{"compound": "Er2O2CN2", "space_group": "P-3m1", "method": "r2SCAN", "volume per atom [Å^3/atom]": 13.4}
{"compound": "Al3SrSi", "space_group": "P4/nmm", "method": "r2SCAN", "volume per atom [Å^3/atom]": 21.3}
{"compound": "Bi3Li4SbSe8", "space_group": "P3m1", "method": "r2SCAN+rVV10", "volume per atom [Å^3/atom]": 25.9}
{"compound": "Ge", "space_group": "P2/m", "method": "r2SCAN+rVV10", "volume per atom [Å^3/atom]": 22.8, "experimental value": "Ge (Fd-3m): volume 22.63 Å³/atom (diffraction)"}
{"compound": "AlCu3LiSbO6", "space_group": "P-6c2", "method": "r2SCAN", "volume per atom [Å^3/atom]": 11.0}
{"compound": "ordered GeTe0.75Se0.25", "space_group": "R3m", "method": "r2SCAN+rVV10", "volume per atom [Å^3/atom]": 26.4}
{"compound": "AlGe", "space_group": "P-1", "method": "r2SCAN", "volume per atom [Å^3/atom]": 21.2}
{"compound": "PtLuP", "space_group": "P-6m2", "method": "r2SCAN", "volume per atom [Å^3/atom]": 18.2}
{"compound": "TiTl2Li6O6", "space_group": "R-3", "method": "PBEsol", "volume per atom [Å^3/atom]": 12.3}
{"compound": "Sr7Ag24CuF48", "space_group": "Cmm2", "method": "r2SCAN", "volume per atom [Å^3/atom]": 16.8}
{"compound": "ordered Hf0.5Zr0.5O2", "space_group": "P2/c", "method": "r2SCAN", "volume per atom [Å^3/atom]": 14.2}
{"compound": "Zn3Ni13Tm6", "space_group": "R-3m", "method": "r2SCAN", "volume per atom [Å^3/atom]": 15.0}
{"compound": "Ti2CS2", "space_group": "P-3m1", "method": "r2SCAN", "volume per atom [Å^3/atom]": 15.7}
{"compound": "KMnW2O8", "space_group": "P-1", "method": "r2SCAN", "volume per atom [Å^3/atom]": 12.9}
{"compound": "ordered Sn0.5Ge0.5Te", "space_group": "R3m", "method": "r2SCAN", "volume per atom [Å^3/atom]": 30.5}
{"compound": "Ta2Ir2GeSi", "space_group": "P-4m2", "method": "r2SCAN", "volume per atom [Å^3/atom]": 17.6}